Computed values

| Compound | Symmetry | System | Theory | Remark | Result | experiment |
|---|---|---|---|---|---|---|
| Mg<sub>5</sub>La<sub>3</sub>Ca | P-3m1 | - | DFT (r2SCAN) | - | E<sub>form</sub> -0.12 eV per atom | - |
| pyrite-type SiN<sub>2</sub> | - | - | r2SCAN, at 300 K with vibrations | - | equilibrium volume at 300 K (r2SCAN + phonons) 7.37 Å3/atom | - |
| CoNaH<sub>4</sub> | Cmcm | - | DFT (r2SCAN) | the crystal is unstable | mean reaction energy for full H<sub>2</sub> release 0.24 eV per molecule | - |
| zirconia | P6<sub>3</sub>/mmc | - | DFT (r2SCAN) | - | volume per atom 10.5 Å3/atom | ZrO2 (P21/c): volume = 11.72 Å³/atom (diffraction) |
| WCo5Ir2B2 | C2/m | - | DFT (r2SCAN) | - | E<sub>form</sub> -0.11 eV per atom | - |
| Cu<sub>2</sub>LaBaO<sub>4</sub> | Cmmm | - | hybrid DFT (HSE06) | - | E<sub>form</sub> -2.05 eV per atom | - |
| Ba<sub>2</sub>Sb<sub>2</sub>Te<sub>5</sub> | P2<sub>1</sub>2<sub>1</sub>2<sub>1</sub> | (210) facet | DFT (r2SCAN) | - | surface energy per unit area 0.29 J m-2 | - |
| PbSr<sub>2</sub>Te<sub>3</sub> | Immm | - | hybrid DFT (HSE06) | - | calculated band gap 2.20 eV | - |
| Co<sub>3</sub>NiS<sub>4</sub> | Pmn2<sub>1</sub> | - | r2SCAN+rVV10 | - | calculated band gap 0.00 eV | - |
| Ti2MoCr | C2/m | - | DFT (r2SCAN) | - | calculated density 6.46 g/cm³; signed distance to the hull of all other phases (positive above) 29 meV atom⁻¹; E<sub>coh</sub> 4.66 eV per atom; density of states at the Fermi level 0.79 per eV per atom | - |
| ScTiVN3 | Imm2 | double counting: fixed, bands: r2scan, kelvin: 600 | r2SCAN+DMFT at 600 K with a fixed double counting, paramagnetic | - | band gap of the paramagnetic state from DMFT 0.0 eV; largest dynamically screened local magnetic moment along a single axis in the paramagnetic phase (DMFT) 1.22 μB; maximum DMFT instantaneous local moment √⟨m_z²⟩ 2.05 μB | - |
| half-Heusler IrTiSb | F-43m | - | DFT (r2SCAN) | - | shear modulus G 71 GPa; Young's modulus E 187 GPa | - |
| N<sub>2</sub>H<sub>8</sub>K<sub>3</sub>Al<sub>4</sub>TaF<sub>22</sub> | P1 | - | hybrid DFT (HSE06) | - | volume per atom 12.1 Å3/atom | - |
| Co4Pd6Pt4Be | I4/mmm | - | DFT-PBEsol | the magnetic order is undecided | magnetic moment per atom 0.00 μB per atom | - |
| theta-TaN | P-6m2 | - | DFT (r2SCAN) | - | shear modulus G 258 GPa; Young's modulus E 624 GPa | TaN (ε, P-62m): Young's modulus = 575.65 GPa (293 K) |
| ZnAu<sub>6</sub>Mn | P6/mmm | - | DFT (r2SCAN) | - | maximum on-site magnetic moment 4.26 μB; saturation magnetization 0.36 T; absolute spin polarisation at the Fermi level 15 %; magnetic energy difference ΔE = E<sub>other</sub> − E<sub>FM</sub> (lowest-energy other order) 15 meV per magnetic atom | - |
| Fe<sub>16</sub>Ti<sub>4</sub>Hf<sub>3</sub>Sb | P-43m | (211) facet | DFT (r2SCAN) | - | surface energy per unit area 2.48 J m-2 | - |
| VCaO<sub>2</sub> | Fd-3m | - | DFT (r2SCAN) | - | calculated density 4.45 g/cm³; signed distance to the hull of all other phases (positive above) 40 meV atom⁻¹; E<sub>coh</sub> 5.82 eV per atom | - |
| CuCaO<sub>2</sub> | Cmmm | - | r2SCAN+U+rVV10 | - | magnetic moment per atom 0.00 μB per atom | - |
| SbI<sub>2</sub>Cl | P-1 | light: 405, lifetime: 1, gap: HSE06, bands: semilocal | AMSET (on r2SCAN's bands) | - | electron drift mobility in the PV cell 4.8 cm²/(V s); μ<sub>p</sub> in the cell 2.0 cm²/(V s) | - |
| Co<sub>3</sub>Mo<sub>2</sub>ScGe<sub>3</sub> | Imm2 | - | r2SCAN+rVV10 | - | volume per atom 14.8 Å3/atom | - |
| CuAgBaSiSe<sub>4</sub> | I-4 | - | an optimally tuned hybrid with spin-orbit coupling | - | calculated band gap 2.02 eV | - |
| TiHf<sub>2</sub>ScGe<sub>2</sub> | P-4m2 | - | DFT (r2SCAN) | - | E<sub>form</sub> -0.69 eV per atom | - |
| Sn<sub>2</sub>PtNb<sub>2</sub>Zr<sub>3</sub> | I4/m | - | DFT (r2SCAN) | - | magnetic moment per atom 0.00 μB per atom | - |